First-principles data

## Al2N (R-3m)
r2SCAN+rVV10 results
mean density of states in a window of roughly ±0.2 eV centred on EF: 0.160 states/eV per atom

## MnRh2Sn (I4/mmm)
PBEsol results
V/N: 14.8 Å³ per atom
experimental value: MnRh2Sn (Fm-3m): volume 15.27 Å³/atom (diffraction)

## SnZnSeTe (Pm)
HISS results
calculated energy band gap: 0.69 eV

## Cd3Zn3S2Te4 (P3m1), +2.25% [1-100]/[0001] shear strain
PET-OMAD-S (machine-learned potential) results
remark: without LO-TO splitting
top zone-centre optical mode: 301 cm^-1

## alpha-Ta2C (P-3m1), under biaxial strain of +1.6% in the (11-20) plane
LDA results
V/N: 13.7 Å³ per atom
experimental value: unstrained Ta2C (P-3m1): volume 13.77 Å³/atom (293 K, diffraction)

## rhombohedral BiFeO3, under biaxial strain of -2% in the (0001) plane
SCAN+rVV10 results
largest single-site spin moment (m_max): 3.947 Bohr magnetons
energy relative to the unstrained structure: 11.12 meV/atom
mean in-plane stress (negative in compression): -6.992 GPa
experimental value: unstrained BiFeO3 (rhombohedrally distorted perovskite, R3c): ordered moment 4.11 μB (single crystal, for Fe)

## Rb2HfBr4I2 (C2/m)
r2SCAN results
shortest I–neighbor distance in the first coordination shell: 2.872 angstrom
distance from iodine to the furthest atom in its first coordination sphere: 2.872 angstrom

## In2STe2 (Imm2)
PET-OMAD-S (machine-learned potential) results
B0: 21 GPa

## RbF2 (I4/mmm), +2% [100] uniaxial strain
HSE06 results
V/N: 19.8 Å³ per atom

## Ga2AlBN4 (R3m)
r2SCAN+SOC results
heat of formation: -0.79 eV/atom

## LaPd4In2 (I4/mmm)
PET-MAD-S 1.6 (machine-learned potential) results
modulus of rigidity (Hill average): 32.76 GPa
Young's modulus E in the Hill approximation: 89.16 GPa
elastic stiffness coefficient c11: 163.9 GPa
elastic stiffness coefficient c12: 107.4 GPa
elastic stiffness coefficient c13: 68.82 GPa
elastic stiffness coefficient c33: 152.0 GPa

## TaTi3C2Si2 (Pmm2)
HSE06 results
V/N: 13.7 Å³ per atom

## TaZnGaGe (I-4m2)
MACE-MPA-0 (machine-learned potential) results
remark: without LO-TO splitting
top zone-centre optical mode: 235 cm^-1

## ordered Mg0.5Cd0.5PtIn (P-4m2), under biaxial strain of -1% in the (001) plane
PBEsol results
V/N: 20.9 Å³ per atom

## WMoSn (I4/mmm), under an applied pressure of 4.5 GPa
PBEsol results
V/N: 17.9 Å³ per atom

## ordered Mg0.2Cd0.8Te (I-4m2), under biaxial strain of -3% in the (001) plane
HSE06 results
minimum optical phonon frequency ω_min at the Γ point (imaginary modes negative): 29.01 cm^-1